First-principles data

Within PBEsol, the (100) facet of In2BAs3 (Imm2, orthorhombic) (9.8 Å film) is found to have a mean distance to the nearest neighbour of 2.252 Å, a distance between the film's outermost nuclei of 8.442 Å and a shortest distance between two atoms of 2.022 Å. Within LDA, a neutral P-on-N antisite in B4PN3 (P-43m) (64-atom cell) is found to have a calculated widest gap near the Fermi level of 1.422 eV and a calculated gap between filled and empty levels of 1.422 eV. Sn on the Al site (9-fold site) in Ti6Ir7Al16 (Fm-3m, cubic) (1 in 16) was studied in PBE, where its substitution energy equals 1.35 eV. Within LDA, a film, in (111) orientation, of Ni (nickel) (about 10 Å thick, with Fe for the outermost Ni) is found to have a density of states within about 0.2 eV of the Fermi level of 1.465 states/eV per atom, a spin polarisation near the Fermi level of -59.41 % and a largest spin moment on one atom of 2.372 μB. Within PBEsol, the (11-20) facet of millerite (nickel sulphide) (18.8 Å film) is found to have a mean distance to the nearest neighbour of 2.196 Å, a distance between the film's outermost nuclei of 17.45 Å and a shortest distance between two atoms of 2.161 Å. TiSiO4 (titanium orthosilicate) (Cmmm, orthorhombic) was studied in LDA, where its formation energy equals -3.17 eV/atom. Within MACE-MPA-0 (machine-learned potential), CoCuSi4 (R-3m, rhombohedral) (remark: without LO-TO splitting) is found to have a highest zone-center phonon frequency of 298 cm-1. Within HSE06@PBE, elemental silicon-I is found to have a calculated smallest direct gap of 3.293 eV. As measured, it has a smallest direct gap of 3.29 eV (at 300 K, by electroreflectance, on a single crystal).